| compound | space group | case | functional | mean atomic volume [Å3/atom] | experimental value |
|---|---|---|---|---|---|
| WC | Fm-3m | - | DFT-PBEsol | 10.3 | WC (P-6m2): volume = 10.32 Å³/atom (diffraction) |
| AgCuIn2Se4 | Fmm2, no. 42 | - | DFT-PBE | 27.1 | - |
| BaSrPb2O6 | Pmma, no. 51 | Pmma-ordered, unlike-pair fraction 67% | MACE-MPA-0 (machine-learned potential) | 15.9 | - |
| antifluorite Mg2Ge | - | - | DFT (LDA) | 20.9 | - |
| ZnO | P63mc | - | PET-MAD-S 1.6+D3(BJ) (machine-learned potential) | 11.7 | - |
| Ta3Mo2CrN6 | C2/m, no. 12 | (001) in-plane biaxial strain of -1.5% | DFT-PBE | 10.0 | - |
| Mg3Cd5 | P3m1 | -3% uniaxial strain along [1-100] | MACE-MPA-0 (machine-learned potential) | 22.4 | - |
| L21 MnFe2Al | - | - | DFT-PBEsol | 11.0 | - |